First-principles data

DFT (PBE) run on W₃S₅Se, neutral S vacancy (site 5 of 5) in a sheet, 27-atom host supercell (remark: doubtful) finished: valence band maximum below the vacuum level = 5.4 eV
DFT (PBEsol) run on intermetallic LaHg in No. 123, Al dopant on a Hg site, biaxial ε∥ = +3% on (001), doping level 1/16 finished: a-axis lattice constant = 3.957 Å, unit-cell parameter c = 3.657 Å, average distance from the impurity site to the 14 nearest atoms = 3.535 Å, relative change in volume per atom = -0.277 %
DFT (r2SCAN) run on RbInS2 in I4/mcm, neutral S vacancy, 32-atom cell, from the pure elements finished: energy of formation = 2.8 eV
DFT (LDA) run on PtNiAl3 in P3m1, (11-20) surface, 8.3 Å film finished: workfunction = 4.9 eV
revPBE run on Ti₂HfCN₂ in No. 139, (110) surface, 8.9 Å slab finished: DOS near EF (about ±0.2 eV) = 0.309 states/eV per atom
vdW-DF-C09 run on Ga₃Al₂Sb₅ (gallium aluminum antimonide) in No. 160, (112̄0) surface, 6.6 Å slab finished: valence band maximum below the vacuum level = 4.7 eV
MS2 run on Pt₅S₄Se₆ in No. 1 (remark: doubtful) finished: DOS near EF (about ±0.4 eV) = 0.150 states/eV per atom
DFT (PBE) run on AgTlTe in Pnma finished: a-axis lattice constant = 8.757 Å, unit-cell edge length b = 4.919 Å, unit-cell parameter c = 8.036 Å, calculated density = 8.439 g/cc, average nearest-neighbour interatomic distance = 3.010 Å, smallest interatomic separation = 2.829 Å; vs experimental value: a = 8.775, b = 4.867, c = 7.763 Å (diffraction, on the paper's own axes)
PET-OMat-S (machine-learned potential) run on Cs3RbAu7Sn2 in R3m finished: volume per atom = 33 Å^3/atom
DFT (r2SCAN) run on InAl₂Sb₃ (indium aluminum antimonide) in No. 156 finished: computed minimum direct band gap = 0.919 eV
LAK run on Ir₂Se₃ (iridium selenide) in No. 60, (010) surface, 12.6 Å slab finished: valence band maximum below the vacuum level = 5.3 eV
HSE06@PBE run on SnPtS₄ (tin platinum sulfide) in No. 10, 2D form, 1L nanosheet finished: valence band maximum below the vacuum level = 6.7 eV